DFT results

TaW4N5 (P-6m2, #187) | PET-OMat-S (machine-learned potential) | second-order elastic constant C44 91.28 GPa
LiCdPtSn (F-43m, #216) | PBEsol | second-order elastic constant C44 56.51 GPa | ν_VRH 0.363
Ba2TaSnO6 (P4/mmm, #123) | MACE-MPA-0 (machine-learned potential) | second-order elastic constant C44 60.29 GPa | ν_VRH 0.227 | longitudinal wave velocity of the polycrystalline aggregate 4.972 km s⁻¹ | polycrystalline transverse sound velocity 2.953 km s⁻¹ | elastic-constant Debye temperature T_D 391.9 K
InAlS3 (P63/mmc, #194) | PET-OMAD-S (machine-learned potential) | second-order elastic constant C44 43.11 GPa | ν_VRH 0.337 | longitudinal wave velocity of the polycrystalline aggregate 5.632 km s⁻¹ | polycrystalline transverse sound velocity 2.796 km s⁻¹ | elastic-constant Debye temperature T_D 341.7 K
SnSi3C2Ge2 (P3m1, #156) | PET-OMAD-S (machine-learned potential) | second-order elastic constant C44 49.35 GPa
B2NP (P-6m2, #187) | PET-MAD-S 1.6+D3(BJ) (machine-learned potential) | second-order elastic constant C44 2.15 GPa | ν_VRH 0.323
rock salt ZrC (Fm-3m, #225) | AM05 | second-order elastic constant C44 156.6 GPa | ν_VRH 0.206 | longitudinal wave velocity of the polycrystalline aggregate 8.331 km s⁻¹ | polycrystalline transverse sound velocity 5.069 km s⁻¹ | elastic-constant Debye temperature T_D 714.1 K; vs expt.: C44 159.3 GPa (rock salt, single crystal), Poisson's ratio 0.192, longitudinal speed of sound 8.24 km/s (298 K), Debye temperature 690 K (NaCl type, from elastic constants)
CdHgSeTe (P3m1, #156) | PBEsol (remark: doubtful) | second-order elastic constant C44 11.35 GPa | ν_VRH 0.373 | longitudinal wave velocity of the polycrystalline aggregate 3.026 km s⁻¹ | polycrystalline transverse sound velocity 1.363 km s⁻¹ | elastic-constant Debye temperature T_D 145.0 K
Sn2Pb3Si3 (R3m) | PET-OMAD-S (machine-learned potential) | second-order elastic constant C44 15.99 GPa
Ag3Bi2 (P-3m1) | PET-OMAD-S (machine-learned potential) | second-order elastic constant C44 13.17 GPa
CoNiCu2 (P4mm, #99) | EAM (force field) | second-order elastic constant C44 92.93 GPa | ν_VRH 0.298 | longitudinal wave velocity of the polycrystalline aggregate 5.005 km s⁻¹ | polycrystalline transverse sound velocity 2.685 km s⁻¹ | elastic-constant Debye temperature T_D 396.2 K
BaSrBiCl (P4/mmm) | PET-OMat-S (machine-learned potential) | second-order elastic constant C44 8.91 GPa | ν_VRH 0.266 | longitudinal wave velocity of the polycrystalline aggregate 2.966 km s⁻¹ | polycrystalline transverse sound velocity 1.675 km s⁻¹ | elastic-constant Debye temperature T_D 163.3 K
Ta5P6 (P63/mcm, #193) | PET-OMAD-S (machine-learned potential) | second-order elastic constant C44 106.2 GPa
Hg8S7Se (P3m1, #156) | Stillinger-Weber (force field) | second-order elastic constant C44 21.13 GPa
Pd | PBE | second-order elastic constant C44 63.80 GPa; vs expt.: C44 71.7 GPa (single crystal, 300 K, adiabatic)
Rh | PBEsol | second-order elastic constant C44 206.7 GPa | ν_VRH 0.254 | longitudinal wave velocity of the polycrystalline aggregate 6.419 km s⁻¹ | polycrystalline transverse sound velocity 3.684 km s⁻¹ | elastic-constant Debye temperature T_D 511.3 K; vs expt.: C44 184 GPa (single crystal), Poisson's ratio 0.26 (fcc), longitudinal speed of sound 6 km/s, transverse speed of sound 3470 m/s, or 3.47 km/s, Debye temperature 480 K (low-temperature value)
Mg2SnSiO6 (R3, #146) | rigid-ion Morse (force field) | second-order elastic constant C44 51.60 GPa | ν_VRH 0.302 | longitudinal wave velocity of the polycrystalline aggregate 7.477 km s⁻¹ | polycrystalline transverse sound velocity 3.980 km s⁻¹ | elastic-constant Debye temperature T_D 608.1 K
Ir2CoAl (P3m1, #156) | PET-OMat-S (machine-learned potential) | second-order elastic constant C44 104.4 GPa | ν_VRH 0.259 | longitudinal wave velocity of the polycrystalline aggregate 5.228 km s⁻¹ | polycrystalline transverse sound velocity 2.980 km s⁻¹ | elastic-constant Debye temperature T_D 413.8 K
MoSi2-type FeAl2 (I4/mmm) | PET-OMat-S (machine-learned potential) | second-order elastic constant C44 153.8 GPa | ν_VRH 0.220 | longitudinal wave velocity of the polycrystalline aggregate 7.523 km s⁻¹ | polycrystalline transverse sound velocity 4.510 km s⁻¹ | elastic-constant Debye temperature T_D 635.8 K
Zr2TiC (P63/mmc, #194) | SevenNet-0 (machine-learned potential) | second-order elastic constant C44 15.93 GPa
Zr4GeO10 (R-3m, #166) | rigid-ion Morse (force field) | second-order elastic constant C44 231.2 GPa | ν_VRH 0.299 | longitudinal wave velocity of the polycrystalline aggregate 8.765 km s⁻¹ | polycrystalline transverse sound velocity 4.693 km s⁻¹ | elastic-constant Debye temperature T_D 709.6 K
MgGeN2 (R3m, #160) | AM05 | second-order elastic constant C44 48.70 GPa | ν_VRH 0.282 | longitudinal wave velocity of the polycrystalline aggregate 7.090 km s⁻¹ | polycrystalline transverse sound velocity 3.905 km s⁻¹ | elastic-constant Debye temperature T_D 561.9 K
HfNiSi4 (R-3m, #166) | PET-OMat-S (machine-learned potential) | second-order elastic constant C44 76.12 GPa
cinnabar-type HgSe (P3221) | PET-OMAD-S+D3(BJ) (machine-learned potential) | second-order elastic constant C44 24.50 GPa | ν_VRH 0.313; vs expt.: HgSe (F-43m): Poisson's ratio 0.361 (isotropic average of measured elastic constants)